First-principles data

rhombohedral Ti₂NiFeO₆ [R3] | hybrid DFT (HSE06) | net magnetization 0.60 μB/atom
tetragonal ordered Hf₀.₅Zr₀.₅CuSi₂ [P4mm], -1% biaxial strain in the (001) plane | PET-OMat-S (machine-learned potential) | V/N 15.2 Å³ per atom
rhombohedral ordered InAl₀.₅Ga₀.₅O₃ [R3] | mBJ | harmonic mean of the directional hole effective masses 2.173 mₑ
triclinic ordered Sn₀.₂₅Ge₀.₂₅Si₀.₅O₂ [P1], -2.4% biaxial strain in the (001) plane | rigid-ion Morse (force field) | V/N 15.6 Å³ per atom
orthorhombic ordered Hf₀.₂₅Ti₀.₇₅O₂ [Cmmm], -0.75% biaxial strain in the (010) plane | DFT (PBE) | V/N 11.0 Å³ per atom
Hf2CN [R-3m], +2% uniaxial strain along [0001] | DFT-LDA | theoretical E_g 0.00 eV
monoclinic ordered MgGe₀.₅Si₀.₅O₃ [Cc], -2.4% biaxial strain in the (010) plane | SevenNet-0 (machine-learned potential) | V/N 10.6 Å³ per atom
MgZnO2 [Pmn21] | PET-OMat-S (machine-learned potential) | V/N 12.9 Å³ per atom
hexagonal AgIO₃ [P6₃] | DFT (PBE) | formation enthalpy -0.07 eV per atom; vs measured: AgIO3 (Pca21): formation enthalpy = -171 kJ/mol (at 298 K, from a thermochemical table)
hexagonal CuCo [P6₃/mmc] | DFT (PBE) | V/N 11.5 Å³ per atom
orthorhombic Ni₃PtGe₂Si₂ [Amm2] | MACE-MPA-0 (machine-learned potential) | formation enthalpy -0.32 eV per atom
CuBiS2 [P3m1] | DFT (PBE) | N(E) within ~0.2 eV of E_F 0.552 states/eV per atom | average Fermi velocity 3.849 10⁵ m/s